Crystal & Space group & System & Functional & Remark & Result & measured \\
\hline
Mg$_3$BaTe$_4$ & #221 & - & DFT-LDA & doubtful: the cell and its end members may not have kept one structure & mixing enthalpy with respect to Fm-3m BaTe and Fm-3m MgTe 234.2 meV atom⁻¹ & - \\
GeSe & P3m1 & - & rVV10 & doubtful: the gap is so narrow that the bands may be crossed or inverted & calculated band gap 0.1 eV & GeSe (Pnma): band gap = 1.13 eV (single crystal, room-temperature absorption) \\
TiHf$_4$S$_6$Se$_4$ & #156 & -1% uniaxial strain along [1-100] & HSE06+D3(BJ) & - & calculated band gap 0.8 eV & - \\
CsBrF$_6$ (caesium hexafluorobromate) & #166 & - & DFT-LDA & - & formation energy from the elements -1.8 eV/atom & - \\
Bi2SSe2 & C2/m & - & r2SCAN+D3(BJ) & - & calculated lowest direct band-gap energy E$_{dir}$ 1.296 eV & - \\
NiPtIr$_2$ & #119 & +0.75% biaxial strain in the (001) plane & HSE & - & near-Fermi-level density of states (DOS, window half-width ≈ 0.2 eV) 0.854 states/eV per atom; Fermi-surface average of v$_F$ 4.487 10⁵ m/s; strain energy 2.538 meV atom⁻¹; ⟨σ$_∥$⟩ (tension positive) 3.800 GPa & - \\
MgBaPH & #156 & - & PET-OMat-S (machine-learned potential) & - & formation energy from the elements -0.8 eV/atom & - \\
TaS$_2$ (tantalum(IV) sulfide) & #166 & -2.4% uniaxial strain along [1-100] & rVV10 & - & lowest q = 0 optical phonon frequency ν$_{opt}$ (minus sign if imaginary) 205.4 cm⁻¹ & - \\